Computed values

According to DFT-HSE06, Ga₆InP₅As₂ (space group No. 160) (uniaxial [112̄0] strain of -0.75%) has an average volume per atom of 21.7 Å3/atom.

According to DFT-HSE06, ZrAuGe2 (space group P4/mmm) has an average volume per atom of 17.8 Å3/atom.

At the DFT-HSE06 level, TlSe-type InGaSe2 (space group I4/mcm) shows an average volume per atom of 25.9 Å3/atom.

According to rVV10, Bi₂S₃ (space group No. 12) (remark: doubtful: it relaxed to a cell whose proportions differ from the given one's by over 8%) has an average volume per atom of 26.8 Å3/atom. Experimentally, Bi2S3 (Pnma) has a volume of 25.11 Å³/atom (diffraction).